Calculated properties

According to PBE+D3, zircon-type LuVO4 (I41/amd) has an energy of formation of -3.00 eV per atom. At the RPBE level, L12 CoPt3 shows an energy of formation of -0.07 eV per atom. According to DFT-PBEsol, Nb2S11Tl4 (P-1, triclinic) has an energy of formation of -0.56 eV per atom. At the r²SCAN+rVV10, corrected for spin-orbit coupling level, C15 Ir2Sc shows an energy of formation of -0.80 eV per atom. Measurements on Ir2Sc (Fd-3m) find a formation enthalpy of -0.6872 eV/atom (powder, direct synthesis calorimetry).